Within LDA (VWN), Bi2GdO4Cl (#123) is found to have a largest single-site spin moment (m_max) of 6.899 μB.

Within HSE06, lanthanum ferrite (#167) (spins up-up-down-down) is found to have a largest single-site spin moment (m_max) of 4.141 μB. As measured, LaFeO3 (orthorhombic perovskite, Pnma) has an ordered moment of 4.6 μB (for Fe).

monoclinic FeNbO4 (P2/c) (+1% biaxial strain in the (001) plane) was studied in r2SCAN, where its largest single-site spin moment (m_max) equals 4.127 μB, its ΔE vs. the undeformed cell equals 1.906 meV per atom and its average of the two in-plane principal stresses (tension taken as positive) equals 3.099 GPa.

CdNiO2 (Pmmm) (on the lattice of MgNiO2) was studied in r2SCAN, where its largest single-site spin moment (m_max) equals 1.574 μB.

Within r²SCAN+D3(BJ), C16H28CuN2O2 (#15) (-0.75% biaxial strain in the (100) plane) is found to have a largest single-site spin moment (m_max) of 0.613 μB, a ΔE vs. the undeformed cell of -0.047 meV per atom and an average of the two in-plane principal stresses (tension taken as positive) of -0.053 GPa.

Within r2SCAN, Pt3MnO6 (#65) (remark: not the ground state) is found to have a largest single-site spin moment (m_max) of 4.397 μB.

CoRh4Si2 (#166) (spins parallel) was studied in r2SCAN, where its largest single-site spin moment (m_max) equals 2.142 μB.

Within PBE, Nb8Co2PdSb4 (I-42m) is found to have a largest single-site spin moment (m_max) of 0.000 μB.

alpha-oxygen (-1.5% biaxial strain in the (100) plane) was studied in rVV10, where its largest single-site spin moment (m_max) equals 0.645 μB, its ΔE vs. the undeformed cell equals 0.185 meV per atom and its average of the two in-plane principal stresses (tension taken as positive) equals -0.109 GPa.

VAlCl4I2 (#12) was studied in rVV10, where its largest single-site spin moment (m_max) equals 1.835 μB.

PtNiLa2O6 (#12) (spins parallel) was studied in PBEsol+U, where its largest single-site spin moment (m_max) equals 1.697 μB.

Rh13Cr3 (#38) (at 8 GPa) was studied in r2SCAN (remark: doubtful), where its largest single-site spin moment (m_max) equals 2.644 μB.

Ni5Ba6O15 (#155) was studied in optB86b-vdW+U, where its largest single-site spin moment (m_max) equals 1.721 μB.

LiMnBiO (Pmma) was studied in PBEsol, where its largest single-site spin moment (m_max) equals 2.969 μB.

Within PBEsol+SOC, GdHO2 (#11) is found to have a largest single-site spin moment (m_max) of 6.743 μB and a max. abs. orbital moment on a single atom of 0.014 μB.

Within HSE06, Fe3Pt (Pm-3n) (spins parallel) is found to have a largest single-site spin moment (m_max) of 3.208 μB. In the lab, Fe3Pt (ordered fcc, Pm-3m) shows an ordered moment of 2.7 μB (for Fe).